DFT results

[r2SCAN+rVV10] V2STe2 (space group P-6m2) (remark: doubtful: it includes the strain energy of another functional's geometry): formation energy from the elements = -0.6 eV per atom
[GLLB-SC] Ge1 Se2 Sn1, two-dimensional (2D) nanosheet, +1.2% in-plane biaxial strain: orientationally averaged effective hole mass (harmonic average) = 0.419 mₑ
[r2SCAN] In2 N1 Te1 (space group Imma): formation energy from the elements = 0.2 eV per atom
[r2SCAN+D3(BJ)] Sc3In2N5 (scandium indium nitride) (space group I4/mmm), (001)-plane biaxial strain: +1% (remark: without LO-TO splitting): top zone-centre optical mode = 657 cm^-1
[PBE+D3(BJ)] Bi3 In1 S3 Se3 (space group R3m), (001)-plane biaxial strain: +2%: orientationally averaged effective hole mass (harmonic average) = 0.672 mₑ, E(ε) − E(0) = 5.683 meV/atom, mean in-plane normal stress in the tension-positive convention = 1.745 GPa
[PBEsol+D3(BJ)] SiBr4 (silicon(IV) bromide) (space group P21/c): electron band mass = 1.39 mₑ
[PBE] MgCd4Te5 (magnesium cadmium telluride) (space group Imm2), (010)-plane biaxial strain: +1.2%: lattice parameter along the a axis = 4.726 Å, unit-cell edge length b = 23.08 Å, cell parameter along the c axis = 6.668 Å, ρ = 5.077 g cm⁻³, mean NN distance = 2.855 Å, distance from cadmium to the closest atom in its first coordination shell = 2.871 Å
[PET-OMat-S (machine-learned potential)] CoAl3 (space group P4/mmm), +1.2% uniaxial strain along [100]: E(ε) − E(0) = 1.140 meV/atom, σ (uniaxial, tension positive) = 2.088 GPa
[LDA] As1 Ga1 In1 Sb1 (space group R3m), (0001)-plane biaxial strain: +1%: average DOS within approximately ±0.2 eV of the Fermi level = 0.105 states/eV per atom, E(ε) − E(0) = 1.629 meV/atom, mean in-plane normal stress in the tension-positive convention = 0.993 GPa
[PET-OMat-S (machine-learned potential)] Co1 Ge2 Ni3 Si2 (space group Pm), (001)-plane biaxial strain: +1.5%: volume per atom = 13 Å³ per atom
[PBE+D3(BJ)] Al1 B3 N4 (space group P-6m2) (remark: doubtful): cell parameter along the c axis = 13.56 Å
[PET-OMat-S (machine-learned potential)] AgMgN (silver magnesium nitride) (space group P63/mmc): formation energy from the elements = 0.2 eV per atom
[LDA] MoTaNbC3 (molybdenum tantalum niobium carbide) (space group I4mm): average DOS within approximately ±0.2 eV of the Fermi level = 0.379 states/eV per atom
[PBEsol] C1 Ge2 Nb1 Zr2 (space group I-4m2): ρ = 5.474 g cm⁻³, mean NN distance = 2.322 Å, lattice parameter along the a axis = 3.740 Å, cell parameter along the c axis = 18.77 Å, Nb-site bond length averaged over the 4 nearest neighbours = 2.498 Å
[PBEsol] intermetallic PdNi3 (space group Cmmm), (100)-plane biaxial strain: -3.6%: average DOS within approximately ±0.2 eV of the Fermi level = 1.569 states/eV per atom, spin polarization near EF = -74.71 %, largest single-site spin moment (m_max) = 0.707 μB, E(ε) − E(0) = 37.00 meV/atom, mean in-plane normal stress in the tension-positive convention = -13.94 GPa
[PBE] MoWO6 (molybdenum tungsten oxide) (space group Amm2), (001)-plane biaxial strain: +1.6%: E(ε) − E(0) = 6.190 meV/atom, mean in-plane normal stress in the tension-positive convention = 4.273 GPa
[PET-OMat-S (machine-learned potential)] α-trisilicon tetranitride, shear strain of +3% between the [1-100] and [0001] directions: E(ε) − E(0) = 3.636 meV/atom, σ_shear = 3.748 GPa
[PET-OMat-S (machine-learned potential)] γ-Nb4N3 (space group I4/mmm), +2% biaxial strain in the (100) plane: volume per atom = 13 Å³ per atom
[PBE] intermetallic CoPt (space group Pm-3m): volume per atom = 14 Å³ per atom [experiment: CoPt (P4/mmm): volume = 13.34 Å³/atom (diffraction)]
[rSCAN] Ba2C (barium carbide) (space group R-3m) (remark: doubtful): average DOS within approximately ±0.2 eV of the Fermi level = 1.010 states/eV per atom
[PBE] Bi1 Ca4 O1 P1 (space group I4mm), (100)-plane biaxial strain: -0.5% (remark: without LO-TO splitting): top zone-centre optical mode = 366 cm^-1
[revPBE+D3(BJ)] rock-salt magnesium monoxide: B0 = 160 GPa [experiment: bulk modulus = 162 GPa (300 K)]
[r2SCAN] intermetallic Y2Pd2Pb (space group P4/mbm) (remark: doubtful): average DOS within approximately ±0.2 eV of the Fermi level = 0.497 states/eV per atom
[PBEsol] K4CdAsP (space group R3m): formation energy from the elements = -0.4 eV per atom
[PBE] GeS (germanium(II) sulfide), two-dimensional (2D) nanosheet, εyy = +1.6%, other strain components zero, y in-plane and ⊥ shortest lattice vector: ionization potential = 4.6 eV
[PET-MAD-S 1.6+D3(BJ) (machine-learned potential)] Bi3Te2Se (space group P3m1): modulus of rigidity (Hill average) = 14.80 GPa, aggregate Young's modulus Y (VRH) = 38.33 GPa, single-crystal elastic constant C11 = 61.62 GPa, single-crystal elastic constant C12 = 22.02 GPa, single-crystal elastic constant C13 = 23.72 GPa, single-crystal elastic constant C33 = 32.25 GPa
[GW (G0W0@PBE)] GaS (gallium monosulfide) (space group P-6m2): calculated band gap Eg = 2.5 eV [experiment: GaS (beta polytype, hexagonal, P63/mmc): band gap = 2.59 eV (77 K)]
[r2SCAN] MoZrTi2Si4 (molybdenum zirconium titanium silicide) (space group Pmmm), constrained to the HfZrTi2Si4 lattice: average DOS within approximately ±0.2 eV of the Fermi level = 0.506 states/eV per atom
[PBEsol] Pb2HfTiO6 (lead hafnium titanium oxide) (space group P4mm) (remark: doubtful): electron band mass = 0.47 mₑ
[PBE] Ba2ZrHfO6 (barium zirconium hafnium oxide) (space group P4/mmm), constrained to the Ba2ZrTiO6 lattice: electron band mass = 0.49 mₑ
[MACE-MPA-0 (machine-learned potential)] CoCuAl (space group F-43m), +0.5% biaxial strain in the (111) plane: E(ε) − E(0) = 0.126 meV/atom, mean in-plane normal stress in the tension-positive convention = 0.295 GPa
[r2SCAN+rVV10] MoSeS (molybdenum sulfoselenide) (space group C2/m), (100) in-plane biaxial strain of +2%, no out-of-plane cell relaxation: electron band mass = 0.63 mₑ